Simulation summary

At the HSE level, Mg2YAsO6 (No. 146) (R3 order with 46% unlike pairs) shows a lattice constant a of 5.252 Å, a lattice constant c of 13.07 Å, a density of 4.923 g/cm³ and a mean distance to the nearest neighbour of 1.914 Å. At the vdW-DF-cx level, HgAlSbSe (No. 160) shows a shear modulus (Hill average) of 20.44 GPa, a Young's modulus (Hill average) of 54.20 GPa, an elastic constant C11 of 79.83 GPa, an elastic constant C12 of 36.17 GPa, an elastic constant C13 of 34.91 GPa and an elastic constant C33 of 96.33 GPa. At the v2-sregTM level, Co2CuAl3 (No. 156) shows a net moment of 0.54 μB per atom. At the HSE level, anatase TiO2 (I41/amd) (-1.5% uniaxial strain along [100], other dimensions held) shows a calculated smallest direct gap of 4.110 eV, a median energy of the optical transitions of 8.166 eV, an energy relative to the unstrained cell of 3.420 meV/atom and a uniaxial stress, positive in tension of -5.999 GPa. When unstrained TiO2 (anatase, I41/amd) is measured, the smallest direct gap is 3.98 eV (experiment quoted from earlier work). At the TASK level, Cd5Be3S7Te (Cm) shows a calculated band gap of 2.77 eV. According to GGA-PBEsol, Mg2ZnCdO4 (No. 1) (Cm order) has a volume of 10.4 Å³ per atom. At the LDA level, BaSbO3 (No. 12) (remark: doubtful) shows a hole mass (harmonic mean over directions) of 0.643 m_e. According to GGA-PBEsol, NbTi4Mo5 (No. 123) has a volume of 15.5 Å³ per atom. At the r²SCAN level, MnFe2SiGe (No. 10) shows an energy of formation of -0.10 eV per atom. At the HSE level, GaAl2As3 (No. 156) (+3.6% biaxial strain in the (0001) plane) (remark: doubtful: two programs disagree under PBEsol) shows an energy relative to the unstrained cell of 28.79 meV/atom. According to LDA, GeSb4S7 (No. 164) has a volume of 22.0 Å³ per atom. At the r²SCAN level, Mn3ZnSeTe3 (No. 156) (on the lattice of Cd3ZnSeTe3) shows a mean distance to the nearest neighbour of 2.712 Å and a mean distance from the Mn site to its 4 nearest neighbours of 2.758 Å. At the PBEsol+DMFT level, B1-molybdenum mononitride shows a largest lasting moment of a d shell in the paramagnet of 0.233 μB, a largest instantaneous moment of a d shell of 1.725 μB and a mass enhancement of the quasiparticles of 1.247. According to TPSSh, tetragonal tungsten(VI) oxide (No. 130) (-1.5% uniaxial strain along [001]) (remark: doubtful: the cell's symmetry or starting geometry may have kept it from a lower structure) has an onset of strong absorption (10 per μm) of 2.600 eV, a reflectance at 589 nm of 24.44 %, a refractive index at 589 nm of 2.956, an extinction coefficient at 589 nm of 0.020, a refractive index at 193 nm of 1.139 and an extinction coefficient at 193 nm of 1.908. Experiment gives unstrained WO3 (P21/c) a refractive index of 2.5 (single crystal, 298 K, mean of principal indices, modified Chaulnes method). At the LDA level, Zn6SSe2Te3 (No. 38) shows a mean electron mass of 0.08 electron masses. At the AM05 level, Ta7Pt6 (No. 166) shows a density of states within about 0.4 eV of the Fermi level of 0.704 states/eV per atom. At the MS0 level, Rh5PtAl6 (Cmmm) shows an energy of formation of -1.20 eV per atom. According to HSE06+D3(BJ), C30H12S4 (P-1) (remark: doubtful: it includes the strain energy of another functional's geometry) has an energy of formation of 0.08 eV per atom. According to OFR2, MnRh2SeO8 (P2/m) has a density of states within about 0.4 eV of the Fermi level of 0.410 states/eV per atom, a spin polarisation near the Fermi level of 6.81 % and a largest spin moment on one atom of 2.442 μB. According to PET-OMat-S+D3(BJ) (machine-learned potential), HgIn4As4Se (No. 160) has an energy of formation of -0.17 eV per atom. According to SCAN, MnNiSn4 (No. 123) (remark: not the ground state; doubtful: it includes the strain energy of another functional's geometry) has an energy of formation of 0.01 eV per atom. At the GGA-PBEsol level, Sr2IrZn (No. 11) shows a density of states within about 0.2 eV of the Fermi level of 0.396 states/eV per atom. According to SevenNet-0 (machine-learned potential), silicon diphosphide (No. 205) (on the lattice of GeP2) has a longitudinal speed of sound in a polycrystal of 5.923 km/s, a transverse speed of sound in a polycrystal of 3.404 km/s and an elastic Debye temperature of 428.7 K. According to MACE-MPA-0 (machine-learned potential), HfSnGe2O8 (No. 12) has a volume of 11.2 Å³ per atom. At the r²SCAN+D3(BJ) level, C16H10ZnN4O2 (No. 2) (at 3 GPa) shows a longest distance from C to its first shell of neighbours of 1.429 Å and a change in volume of -11.45 %. According to SCAN, La2Ti2SiO9 (No. 12) (remark: doubtful: it includes the strain energy of another functional's geometry) has an energy of formation of -3.62 eV per atom. According to GGA-PBEsol, Pd5AuSb (No. 123) has an elastic constant C33 of 207.2 GPa, an elastic constant C44 of 68.18 GPa, a Poisson's ratio (Hill average) of 0.377, a longitudinal speed of sound in a polycrystal of 4.348 km/s, a transverse speed of sound in a polycrystal of 1.931 km/s and an elastic Debye temperature of 254.2 K. According to HLE16, C16H11N3 (No. 2) (at 4 GPa) has a hole mass (harmonic mean over directions) of 2.286 m_e. At the sX-LDA level, IrIn2 (Fm-3m) shows a volume of 20.6 Å³ per atom. According to LDA, Co5Fe3 (No. 65) has a volume of 10.4 Å³ per atom. At the HSE12s level, K2VCl3F (No. 71) (spins alternating (110) planes) shows a net moment of 0.00 μB per atom. At the HSE level, Ba2Al2P2O (No. 139) (on the lattice of Ba2Sc2P2O) shows a density of states within about 0.2 eV of the Fermi level of 0.294 states/eV per atom.